Simulation summary

r2SCAN+rVV10 gives Sn₃TeSe₂ [Pnma, #62] a volume per atom of 29.0 Å^3/atom. DFT (r2SCAN) gives HfAl4C4 [P-3m1] a volume per atom of 11.7 Å^3/atom. DFT (r2SCAN) predicts that Sc2ZnGa8 [P4/mmm] has a volume per atom of 17.3 Å^3/atom. r2SCAN+rVV10 predicts that BaCeAsP [F4̄3m, #216] has a volume per atom of 29.7 Å^3/atom. DFT (r2SCAN) gives NaLi₄F₅ [R3̄m, #166] a volume per atom of 8.7 Å^3/atom. DFT (r2SCAN) gives Dy₂O₃ [Ia3̄, #206] a volume per atom of 14.9 Å^3/atom. When it is measured, the volume is 15.01 Å³/atom (diffraction). r2SCAN+rVV10 predicts that HgZn₂ [Fd3̄m, #227] has a volume per atom of 16.9 Å^3/atom. r2SCAN+U gives RbTi₂V₃O₁₂ [R3̄c, #167] a volume per atom of 15.3 Å^3/atom. DFT (r2SCAN) predicts that LaBi2Al5S12 [I41/acd] has a volume per atom of 21.5 Å^3/atom. DFT (r2SCAN) gives Ti2Ni-type Hf₂Ni a volume per atom of 18.2 Å^3/atom. When Hf2Ni (I4/mcm) is measured, the volume is 17.95 Å³/atom (diffraction). DFT (PBEsol) gives ScZrN₂ [P6₃/mmc, #194] a volume per atom of 11.4 Å^3/atom. HSEsol gives InAl₃N₄ [Pmn2₁, #31] a volume per atom of 11.3 Å^3/atom.